Computed values

Crystal, Space group, Case, experiment, Functional, Volume [Å³ per atom]
orthorhombic Hg2Zn3SeTe4, #44, -, -, Stillinger-Weber (force field), 29
LaY, R3m, -1.5% biaxial strain in the (0001) plane, -, LDA, 31
corundum-type Mg4Ta2O9, P-3c1, +3% biaxial strain in the (11-20) plane, unstrained Mg4Ta2O9 (P-3c1): volume = 10.82 Å³/atom (diffraction), PET-OMat-S (machine-learned potential), 12
tetragonal tin(II) oxide, -, -, volume = 17.46 Å³/atom (diffraction), r2SCAN+D3(BJ), 17
hexagonal CoNi3 intermetallic, #194, -, -, PBEsol, 10
PdNi7Si8, Cm, -2% biaxial strain in the (001) plane, -, MACE-MPA-0 (machine-learned potential), 12
orthorhombic Mo2IrCu intermetallic, #25, at 2 GPa, -, LDA, 14
ZnSnO2, P4/nmm, at 16 GPa, -, rev-vdW-DF2, 13